compound & space group & experiment & method & volume [Å³ per atom] \\
\hline
MgAlSi & Cmcm, No. 63 & - & r²SCAN & 18 \\
Ca$_3$Th$_5$P$_4$ & R$\bar{3}$m, No. 166 & - & r²SCAN & 32 \\
GeAs$_2$ & Pnma, No. 62 & - & r²SCAN & 24 \\
SrRh$_2$GeSi & I4mm, No. 107 & - & PBEsol & 18 \\
RbInBr2 & P4/mmm & - & r2SCAN+rVV10 & 37 \\
Be$_4$P$_2$Se & I$\bar{4}$m2, No. 119 & - & r2SCANh & 14 \\
GaSe & C2/m, No. 12 & GaSe (P63/mmc): volume 24.13 Å³/atom (diffraction) & r2SCAN+rVV10 & 26 \\
Rb2Sr2W3O12 & R-3 & - & r²SCAN & 13 \\